Calculated properties

[PET-OMat-S (machine-learned potential)] TiNi2Si (P6_3/mmc): formation energy = -0.70 eV atom⁻¹
[PBEsol] ReB2-type OsB2: formation energy = -0.23 eV atom⁻¹
[GAM] Zr4SiGe (Imma): formation energy = -0.62 eV atom⁻¹
[BEEF-vdW] YZn3Al2 (P6/mmm): formation energy = -0.21 eV atom⁻¹
[r2SCAN+rVV10] Pt2Te (P63/mmc): formation energy = -0.18 eV atom⁻¹
[SevenNet-l3i5 (machine-learned potential)] YPd7 (Fm-3m): formation energy = -0.43 eV atom⁻¹
[PET-OMat-S (machine-learned potential)] Cu2Co2PtNi (P4/mmm): formation energy = 0.06 eV atom⁻¹
[OFR2] C2GeSi9 (P3m1): formation energy = 0.28 eV atom⁻¹
[PBEsol] BaScAgTeSe2 (Cmc2_1): formation energy = -1.35 eV atom⁻¹
[PBEsol] Cu3SbS4 (P-43m): formation energy = -0.26 eV atom⁻¹ [measured: Cu3SbS4 (I-42m): formation enthalpy = -248 kJ/mol (powder, 298 K, EMF)]
[HSE06] TiCu2Al (F-43m): formation energy = -0.14 eV atom⁻¹
[r²SCAN] BaAu3 (R-3m): formation energy = -0.61 eV atom⁻¹
[MACE-MPA-0 (machine-learned potential)] MnSi2 (Fm-3m): formation energy = -0.08 eV atom⁻¹
[r2SCAN+SOC] AlB2-type BaGa2 (P6/mmm): formation energy = -0.58 eV atom⁻¹
[OFR2] Li2TlAsS4 (I-42m): formation energy = -0.71 eV atom⁻¹
[PET-OMat-S (machine-learned potential)] Mo5Al (Cmmm): formation energy = -0.02 eV atom⁻¹
[r²SCAN] CaLaCd2Si2 (Imm2): formation energy = -0.46 eV atom⁻¹
[N12] CuGePAs (R3m): formation energy = 0.02 eV atom⁻¹
[LDA] Al2NP (P3m1): formation energy = -0.85 eV atom⁻¹
[RPA@PBEsol] Heusler FeCo2Ge (Fm-3m) (remark: doubtful: it includes the strain energy of another functional's geometry): formation energy = -0.17 eV atom⁻¹ [measured: formation enthalpy = -46.39 kJ/mol (powder, 298 K, high-temperature direct synthesis calorimetry)]
[rev-vdW-DF2] CaSn2Te3 (P-3m1) (remark: doubtful: it includes the strain energy of another functional's geometry): formation energy = -0.74 eV atom⁻¹
[PBEsol] Mo2Al (P-3m1): formation energy = -0.15 eV atom⁻¹
[HSE06] TaRh2Ni (P4/mmm): formation energy = -0.63 eV atom⁻¹
[HSE06] TiAuZnGa (Pmmm) (remark: doubtful: it includes the strain energy of another functional's geometry): formation energy = -0.35 eV atom⁻¹